Calculated properties

Q: What does MACE-MPA-0 (machine-learned potential) give for Ca2TaSnO6 (P4/mmm, No. 123)?
A: The volume is 13.5 Å³/atom.

Task: estimate the LDA result for ZrTe2 (zirconium ditelluride) (P-3m1, No. 164) (+2% biaxial strain parallel to (0001), zero out-of-plane strain).
Answer: density of states within about 0.2 eV of the Fermi level 0.306 states/eV per atom, mean Fermi velocity 4.782 10⁵ m/s, energy relative to the unstrained cell 7.056 meV/atom and mean in-plane stress, positive in tension 1.976 GPa

Task: estimate the PBE result for ordered Hf0.25Zr0.5Ti0.25O2 (Pm, No. 6) (uniaxial strain ε = -1% along [001]).
Answer: calculated band gap 3.45 eV

Q: What does GFN1-xTB (tight binding) give for Al6P5N (P31m) (-1.2% biaxial strain in the (0001) plane)?
A: The energy relative to the unstrained cell is 2.868 meV/atom and the mean in-plane stress, positive in tension is -1.983 GPa.

Q: What does PBE give for In2CO3 (P6_3/mcm, No. 193)?
A: The density of states within about 0.4 eV of the Fermi level is 0.078 states/eV per atom.

Task: estimate the PBEsol result for SiO2 (silicon dioxide) (P6_322, No. 182).
Answer: volume 15.9 Å³/atom
Experiment gives SiO2 (P3221) a volume of 12.56 Å³/atom (298 K, diffraction).

Task: estimate the AM05 result for ordered InGa0.5Al0.5O3 (P-6m2, No. 187).
Answer: calculated band gap 1.81 eV

Task: estimate the LDA result for PtNi3Ge2Si2 (Pm, No. 6) (remark: doubtful: it includes the strain energy of another functional's geometry).
Answer: energy of formation -0.46 eV/atom

Q: What does MS2 give for ordered NiGe0.5Si0.5 (P2_1/m, No. 11) (remark: doubtful: it includes the strain energy of another functional's geometry)?
A: The energy of formation is -0.35 eV/atom.

Q: What does SCAN give for TiCoNiAl (P4mm, No. 99)?
A: The density of states within about 0.2 eV of the Fermi level is 0.893 states/eV per atom and the mean Fermi velocity is 2.749 10⁵ m/s.

Q: What does MACE-MPA-0+D3(BJ) (machine-learned potential) give for ordered AlSe0.5S0.5 (P-3m1, No. 164) (at the lattice parameters of Ga2SeS) (remark: without LO-TO splitting)?
A: The top optical phonon is 415 cm-1.

Q: What does PBEsol give for ordered GeS0.5Se0.5 (R-3m, No. 166)?
A: The bulk modulus is 69 GPa.

Task: estimate the PBE result for ordered In0.25Ga0.25Al0.5N (P-42m, No. 111) (pressurized to 5 GPa).
Answer: change in volume -2.755 %

Q: What does mBJ give for BaH2GeO4 (I-42d, No. 122)?
A: The calculated band gap is 6.72 eV.

Q: What does r2SCAN+D3(BJ) give for B1 germanium carbide (remark: doubtful: it includes the strain energy of another functional's geometry)?
A: The energy relative to the P63/mmc structure is 350.9 meV/atom.

Q: What does PBE give for Ba2Pd4PAs3 (P4mm) (+1% biaxial strain in the (110) plane)?
A: The volume is 22.6 Å³/atom.

Task: estimate the PET-OMat-S (machine-learned potential) result for orthorhombic perovskite SRO (biaxial ε_∥ = +1.2%, (100) plane).
Answer: volume 12.6 Å³/atom
As measured, unstrained SrRuO3 (Pnma) has a volume of 12.08 Å³/atom (diffraction).

Q: What does SCAN give for ordered Li3P0.5As0.5 (P-6m2, No. 187) (biaxial ε_∥ = +1.5%, (10-10) plane)?
A: The volume is 15.6 Å³/atom.

Task: estimate the PBE result for InGa3Al2N6 (P3m1).
Answer: mean electron mass 0.19 m_e

Task: estimate the PBE result for Ga3PAs2 (I-4m2, No. 119).
Answer: elastic constant C33 107.0 GPa, elastic constant C44 54.96 GPa, Poisson's ratio (Hill average) 0.226, Vickers hardness (empirical estimate) 6.636 GPa, longitudinal speed of sound in a polycrystal 5.115 km/s and transverse speed of sound in a polycrystal 3.042 km/s

Q: What does PBE give for PbGe7 (Pmm2, No. 25)?
A: The density of states within about 0.4 eV of the Fermi level is 0.116 states/eV per atom, the shear modulus (Hill average) is 32.17 GPa and the Young's modulus (Hill average) is 79.32 GPa.

Task: estimate the PBE result for Pt2GeSi (Pmn21).
Answer: lattice constant a 3.653 Å, lattice constant b 5.798 Å, lattice constant c 6.092 Å, density 12.63 g/cm³, mean distance to the nearest neighbour 2.483 Å and shortest distance from Ge to its first shell of neighbours 2.523 Å

Q: What does LDA give for BaMg14Ga (Amm2, No. 38) (biaxial ε_∥ = -0.5%, (010) plane)?
A: The longest distance from Mg to its first shell of neighbours is 3.430 Å and the strain normal to the (010) plane is 0.395 %.

Q: What does LDA give for ordered Hf0.5Zr0.25Ti0.25S2 (P2/m, No. 10) (remark: doubtful: the gap is so narrow that the bands may be inverted)?
A: The mean electron mass is 0.58 m_e.